VCoRuZn intermetallic [F-43m]
functional: r²SCAN
magnetic moment per atom: 0.00 μB/atom

lanthanum tin antimonide (La<sub>5</sub>Sn<sub>2</sub>Sb) [I4/mcm]
functional: r²SCAN
magnetic moment per atom: 0.47 μB/atom

bismuth rhodium ruthenium oxide (BiRhRuO<sub>6</sub>) [P4<sub>2</sub>nm]
functional: r²SCAN
magnetic moment per atom: 0.00 μB/atom

cerium actinium nickel oxide (CeAc<sub>2</sub>NiO<sub>6</sub>) [C2/m]
functional: r2SCAN+U
magnetic moment per atom: 0.00 μB/atom

Hf<sub>7</sub>Co<sub>2</sub>Sn<sub>2</sub> intermetallic [Imm2]
functional: r²SCAN
magnetic moment per atom: 0.00 μB/atom

La-Al-Bi compound La14AlBi [P4/mmm]
functional: r²SCAN
magnetic moment per atom: 0.00 μB/atom

Cr3CoIr12 [P4/mmm]
functional: r²SCAN
magnetic moment per atom: 0.10 μB/atom

Ni2Mn3V(PO4)6 [P1]
functional: r2SCAN+U
magnetic moment per atom: 0.06 μB/atom

cobalt iron aluminum oxide (CoFeAlO<sub>4</sub>) [P4<sub>1</sub>]
functional: r2SCAN+U
magnetic moment per atom: 0.29 μB/atom
measured: CoFeAlO4 (spinel, Fd-3m): saturation moment per atom = 0.133 μB (0 K)

HfTaMoO6 [P-31c]
functional: r2SCAN+U
magnetic moment per atom: 0.00 μB/atom

Fe5Co6Si [Immm]
functional: r²SCAN
magnetic moment per atom: 2.11 μB/atom

MgMn2B6 [Immm]
functional: r²SCAN
magnetic moment per atom: 0.00 μB/atom

CrPa(AsO<sub>4</sub>)<sub>2</sub> [Cm]
functional: r2SCAN+U
magnetic moment per atom: 0.25 μB/atom

copper chromium selenide (Cu<sub>4</sub>CrSe<sub>4</sub>) [I-42m]
functional: r²SCAN
magnetic moment per atom: 0.22 μB/atom

Hf<sub>2</sub>MnCo<sub>3</sub> intermetallic [R-3m]
functional: r²SCAN
magnetic moment per atom: 0.91 μB/atom

TlGd2CuS4 [Cmcm]
functional: r²SCAN
magnetic moment per atom: 0.00 μB/atom

SrNi<sub>9</sub>Zn<sub>4</sub> intermetallic [I4/mcm]
functional: r²SCAN
magnetic moment per atom: 0.14 μB/atom

HfZrFeIr [F-43m]
functional: r²SCAN
magnetic moment per atom: 0.27 μB/atom

K17Fe5O16 [Cm]
functional: r2SCAN+U
magnetic moment per atom: 0.13 μB/atom

UCoGa intermetallic [P-62m]
functional: r²SCAN
magnetic moment per atom: 0.53 μB/atom
measured: saturation moment per atom = 0.1867 μB (1.8 K, spontaneous magnetisation along c)

sodium lithium vanadium oxide (Na<sub>4</sub>LiV<sub>3</sub>O<sub>8</sub>) [C2/m]
functional: r2SCAN+U
magnetic moment per atom: 0.00 μB/atom

ZrTi3Co4 [P4/mmm]
functional: r²SCAN
magnetic moment per atom: 0.46 μB/atom

silver mercury gold iodide (Ag<sub>2</sub>HgAuI<sub>6</sub>) [P1]
functional: r2SCAN+rVV10
magnetic moment per atom: 0.00 μB/atom

potassium thallium nickel fluoride (KTl<sub>2</sub>Ni<sub>2</sub>F<sub>7</sub>) [I4/mmm]
functional: r2SCAN+U
magnetic moment per atom: 0.00 μB/atom